First-principles data

Compound, Symmetry, System, Theory, Cell volume per atom [Å^3/atom], expt.
Al1 Mo2 Ru1, "Immm, #71", -, DFT-r2SCAN, 14.5, -
L12 TiRh3, -, -, PET-MAD-S 1.6 (machine-learned potential), 14.0, volume = 13.96 Å³/atom (diffraction)
Co1 Ge2 Ir1 La1, "I-4m2, #119", -, DFT-PBEsol, 17.5, -
ordered SnS0.2Se0.8, "C2/m, #12", -, DFT-PBEsol, 25.8, -
ordered Ga0.5Al0.5Sb, "Pmc2_1, #26", -, DFT-r2SCAN, 29.2, -
Ir1 Ru1, "P3m1, #156", -, DFT-PBEsol, 13.7, -
TiMoNbC3, C2, -, r2SCAN+SOC, 10.5, -
Al1 Co2 Ni1 Pt1 Si1, "I2_12_12_1, #24", -1.5% biaxial strain in the (100) plane, PET-OMAD-S (machine-learned potential), 13.0, -
Hf1 S1 Se3 Sn1, "P3m1, #156", -, BEEF-vdW, 27.6, -
SiWO5, C2/c, -, B1WC, 12.7, -
Pt2Mo-type MoNi2, "Immm, #71", -, DFT-PBEsol, 11.9, -
Ba1 Ga1 Pt1, "P6_3/mmc, #194", -, MS2, 26.4, -
Zn5Se3Te2, Imm2, -, SevenNet-0+D3(BJ) (machine-learned potential), 24.8, -
ordered LaSn0.25Ge0.75, "Cm, #8", -1% biaxial strain in the (010) plane, HSE12s, 27.9, -
C3 Hf2 W1, "P-3m1, #164", -, DFT-r2SCAN, 11.7, -
Al1 Cd1 N3 Si1, "P2_1, #4", -3% biaxial strain in the (100) plane, SevenNet-0 (machine-learned potential), 11.2, -
beta-CuI, "P-3m1, #164", -, rVV10, 26.9, CuI (F-43m): volume = 29.08 Å³/atom (diffraction)
CrGeF6, R-3, -, HISS, 13.6, -
At8 Be1 Zn3, "C2, #5", -, r2SCAN+D3(BJ), 40.2, -
ordered Al0.5In0.5OCl, "Pmm2, #25", -, DFT (LDA), 16.4, -
Sc4Se3S, Pm-3m, -, DFT-r2SCAN, 19.7, -
FeNi5, P-62m, -, DFT (LDA), 10.2, -
As3 In6 P2 Sb1, "Pmm2, #25", -, GFN1-xTB (tight binding), 28.4, -
Ca1 F2, "Fm-3m, #225", +2% biaxial strain in the (110) plane, r2SCAN+D3(BJ), 13.6, unstrained Ca1 F2 (Fm-3m): volume = 13.59 Å³/atom (diffraction)